Computed values

We ran DFT (LDA) on MoAsI (R3m) (-1% uniaxial strain along [1-100]) and found that its cell volume per atom is 21.1 Å^3/atom. We ran DFT (PBE) on MoTiH (Cm) and found that its DOS near EF (about ±0.2 eV) is 0.732 states/eV per atom and its average Fermi velocity is 3.537 10⁵ m/s. In the lab, SrTiO3 (cubic perovskite, Pm-3m) shows a band gap of 3.2 eV. When SrTiO3 (Imma) is calculated with HSE03, the calculated band-gap energy is 3.15 eV. As measured, unstrained SiO2 (P3221) has a volume of 12.56 Å³/atom (diffraction). When SiO2 (Ima2) (-1.6% biaxial strain in the (001) plane) is calculated with DFT (PBEsol), the cell volume per atom is 17.6 Å^3/atom. We ran rev-vdW-DF2 on Sn2CuAu (Imm2) (+2% biaxial strain in (010), no Poisson relaxation) and found that its calculated band-gap energy is 0.00 eV. When GaInTeSe (P2/m) ([001] axis strained uniaxially by -0.8%) is calculated with DFT (PBE), the DOS near EF (about ±0.4 eV) is 0.391 states/eV per atom, the strain energy Es is 0.256 meV/atom and the uniaxial stress (+ tensile, − compressive) is -0.245 GPa. We ran DFT (LDA) on Al3As2Sb (P3m1) and found that its me* is 0.09 m_0. When L10 iron platinum (P4/mmm) (under biaxial strain of +0.8% in the (001) plane) is calculated with DFT (PBE), the strain component in the direction normal to (001) is -0.793 %. In the lab, Ni (Fm-3m) shows a volume of 10.94 Å³/atom (diffraction). We ran DFT (PBE) on Ni (nickel) (Fm-3m) and found that its cell volume per atom is 10.9 Å^3/atom. When AlGaSb2 (P-4m2) (-3% biaxial strain in (001), no Poisson relaxation) is calculated with DFT (PBE), the softest optical mode frequency at q = 0 (negative if unstable) is 50.61 cm⁻¹. We ran DFT (PBEsol) on Al3GaSb4 (Amm2) (remark: without LO-TO splitting) and found that its maximum zone-center phonon frequency (no LO-TO splitting) is 331 cm⁻¹. When ReB2 (rhenium diboride) (P6_3/mmc) (at 8 GPa) is calculated with PET-OMat-S (machine-learned potential), the cell volume per atom is 8.9 Å^3/atom.